Simulation summary

With revTPSS, we obtain for WB₄ (tungsten tetraboride) in P6₃/mmc, #194 a bulk modulus of 311 GPa. Experimentally, WB4 (hexagonal hP10, P63/mmc) has a bulk modulus of 262.5 GPa (single crystal, 295 K, single-crystal X-ray diffraction under pressure to 54 GPa).
Calculations on KBO₂ (potassium metaborate) in R3̄c, #167 with r2SCAN yield a formation energy of -2.47 eV per atom. Measurements on KBO2 (R-3c) find a formation enthalpy of -994.96 kJ/mol, or -2.578 eV/atom (298 K).
Calculations on Li2ZrF6 in P-31m with rev-vdW-DF2 (remark: without LO-TO splitting) yield a highest zone-center phonon of 566 cm⁻¹.
Calculations on Cu₂ZnSnS₄ (CZTS) in I4̄, #82 with rev-vdW-DF2 yield a lattice constant a of 5.438 Å and a lattice constant c of 10.871 Å. Measurements on it find a = 5.434, c = 10.838 Å (single crystal, off-stoichiometric, Cu/(Zn+Sn)=0.99, Zn/Sn=0.90).
Calculations on monoclinic WO2 in P21/c with rVV10 yield a formation energy of -2.10 eV per atom. Experiment gives it a formation enthalpy of -570 kJ/mol (298 K).
With r²SCAN+rVV10 with independent particles and r²SCAN+rVV10's gap, we obtain for 1T-ZrS2 in P-3m1 (on the r2SCAN+rVV10 structure) an electronic permittivity of 9.11. As measured, ZrS2 (P-3m1) has an electronic permittivity of 9.23 (in the basal plane, infrared reflectivity).
With revPBE, we obtain for chalcopyrite copper aluminum ditelluride a theoretical least direct gap of 0.97 eV. When it is measured, the band gap is 2.06 eV.
With GLLB-SC, we obtain for chalcopyrite AgFeSe₂ in I4̄2d, #122 (on the r2SCAN structure) a theoretical least direct gap of 2.13 eV.
With vdW-DF-cx, we obtain for Ni2MnGa in Fm-3m a spin moment of Ni of 0.37 μB and a spin moment of Mn of 3.25 μB. When Ni2MnGa (Fm-3m) is measured, the ordered moment is 0.24 μB (L2_1, for Ni, extrapolated to 0 K, polarised neutron scattering) and the ordered moment is 3.05 μB (for Mn, 220 K, powder neutron diffraction).
With vdW-DF-cx, we obtain for LiBaB9O15 in R-3c a formation energy of -2.59 eV per atom.
With rev-vdW-DF2, we obtain for PbAlO(BO3) in Pnma a lattice constant a of 6.858 Å, a lattice constant b of 5.780 Å and a lattice constant c of 8.206 Å. Measurements on it find a = 6.921, b = 5.713, c = 8.021 Å (diffraction, on the paper's own axes).
Calculations on hcp Co in P63/mmc with optB88-vdW yield a magnetic moment of 1.58 μB per atom. In the lab, it shows a saturation moment per atom of 1.72 μB (from saturation magnetisation).
With PBE+U, we obtain for scheelite-type calcium molybdate a volume of 13.5 Å³ per atom. In the lab, it shows a volume of 12.98 Å³/atom (diffraction).
With RPBE, we obtain for beta-KBiSe₂ a formation energy of -0.75 eV per atom.
Calculations on GdMnO₃ (gadolinium manganite) in Pnma, #62 with PBE+U yield a magnetic moment of 0.60 μB per atom.
Calculations on cubic CaTiO3 in Pm-3m with PET-MAD (a learned potential that was trained on r²SCAN), at its own relaxed structure and not DFT's yield a formation energy of -3.40 eV per atom. Measurements on CaTiO3 (Pnma) find a formation enthalpy of -1660.6 kJ/mol (298 K).
Calculations on B2 nitinol in Pm3̄m, #221 with r²SCAN0 yield a bulk modulus of 155 GPa. Experiment gives TiNi (Pm-3m) a bulk modulus of 140 GPa (B2).
With HSEsol, we obtain for A15 Mo₃Al a volume of 14.6 Å³ per atom.
With vdW-DF3-opt2, we obtain for AlOCl (aluminum oxychloride) in Pmmn, #59 a formation energy of -2.58 eV per atom. Experimentally, it has a formation enthalpy of -2.746 eV/atom (powder, 298 K, solution calorimetry).
Calculations on perovskite strontium germanate with r²SCAN0 yield a lattice constant a of 3.772 Å.
Calculations on HoMnO3 in P63cm with rev-vdW-DF2 yield a bulk modulus of 164 GPa.
With r2SCAN, we obtain for potassium blue bronze (K₃Mo₁₀O₃₀) a magnetic moment of 0.00 μB per atom.
With BEEF-vdW, we obtain for LaRu4P12 in Im-3 a bulk modulus of 156 GPa. As measured, LaRu4P12 (Im-3) has a bulk modulus of 172 GPa (filled skutterudite).
With HSE06, we obtain for Ba₄Ga₄SnSe₁₂ in P4̄2₁c, #114 a theoretical band gap of 2.41 eV. Experiment gives it a band gap of 2.16 eV (tetragonal).